Computed values

Formula	Space group	Case	expt.	Theory	Result
CuAl	Pm3̄m, cubic	-	CuAl (body-centered orthorhombic): band gap = 0 eV (metallic, no gap)	LDA	calculated bandgap energy 0.00 eV
bismuth tellurochloride (BiTeCl)	P6₃mc, hexagonal	Sb on the Te site, ε_biaxial = +4.5%, strain plane (0001) in the ordered-cell basis, Sb doping level 25%	BiTeCl (P63mc): band gap = 0.77 eV (an absorption edge that doping may raise slightly, at 5 K, by infrared transmission, on thin flakes)	HSE	calculated largest eigenvalue gap in the neighborhood of the Fermi level 0.571 eV; calculated ε(lowest unoccupied) − ε(highest occupied) 0.000 eV